First-principles data

We ran DD-RSH-CAM on alpha-P4S5 and found that its theoretical band-gap energy is 3.83 eV.
When 2H-CuAlO2 in P63/mmc (-3.6% biaxial strain in the (11-20) plane, other dimensions held) is calculated with r2SCANh, the theoretical band-gap energy is 3.41 eV.
We ran DFT (r2SCAN) on the tantalum selenide Ta3Se in Pm-3n, #223 and found that its cell parameter a is 5.157 angstrom, its density is 15.05 g/cm^3, its ⟨dNN⟩ is 2.655 angstrom and its average distance between Se and its 12 nearest neighbours is 2.883 angstrom.
When SrMgC2O6 in R-3, #148 is calculated with HSEsol, the theoretical minimum direct band gap is 7.243 eV.
We ran PET-MAD-S 1.6 (machine-learned potential) on Pt2IBr3 in P1, #1 and found that its atomic volume is 30.4 A^3/atom.
We ran PET-OMAD-S (machine-learned potential) on BeCuAs in R-3m (remark: without LO-TO splitting) and found that its top zone-centre optical mode is 412 cm-1.
We ran DFT (PBEsol) on intermetallic RhCu2Ga in P4/mmm, #123 and found that its elastic stiffness c13 is 139.4 GPa, its elastic stiffness c33 is 260.4 GPa, its elastic stiffness c44 is 99.72 GPa, its Poisson's ratio νH in the Hill approximation is 0.316, its longitudinal wave speed cL in a polycrystal is 5.423 km s⁻¹ and its S-wave velocity of the polycrystalline material is 2.811 km s⁻¹.
We ran DFT (r2SCAN) on CsAlH2 in Cmcm and found that its hole effective mass (harmonic mean over directions) is 0.303 mₑ.
When wurtzite ZnO (-0.8% biaxial strain in the (11-20) plane) is calculated with DFT (r2SCAN), the energy difference ΔE with respect to the unstrained lattice is 0.759 meV per atom and the average in-plane stress (tensile positive) is -1.449 GPa.
We ran DFT (r2SCAN) on Rb2K3AgO2Te in Pmm2, #25 (+3% biaxial strain in the (100) plane, other dimensions held) and found that its lowest optical-branch frequency at the BZ center (negative for an imaginary mode) is 47.00 cm-1, its mean clamped-ion dielectric constant is 3.170 and its zero-frequency electronic refractive index (directional average) is 1.780.
We ran DFT (PBEsol) on intermetallic Pt2Ni2CuRu3 in Fmmm, #69 (+2% biaxial strain in the (001) plane, other dimensions held) and found that its lowest optical-branch frequency at the BZ center (negative for an imaginary mode) is 60.18 cm-1.
We ran rVV10 on VMoS3Se in P1, #1 and found that its N(E) within ~0.4 eV of EF is 0.596 states/eV per atom and its frequency of the highest optical mode at Γ in the computed cell is 391.2 cm-1.
When tetragonal ZnP2 (-2.25% uniaxial strain along [001]) is calculated with HISS, the theoretical minimum direct band gap is 2.384 eV. In experiments on unstrained ZnP2 (P41212), the smallest direct gap is 2.46 eV (optical spectra).
When KNaTl2Cl4 in P2/m is calculated with WC (remark: doubtful: it includes the strain energy of another functional's geometry), the formation energy per atom is -1.41 eV atom⁻¹.
We ran DFT (PBEsol) on intermetallic Ta2Nb7 in C2/m, #12 (+2% biaxial strain in the (100) plane) (remark: doubtful) and found that its energy difference ΔE with respect to the unstrained lattice is 4.970 meV per atom.
When intermetallic LuTi2Ga4 in I4/mmm, #139 is calculated with OFR2, the N(E) within ~0.4 eV of EF is 0.743 states/eV per atom.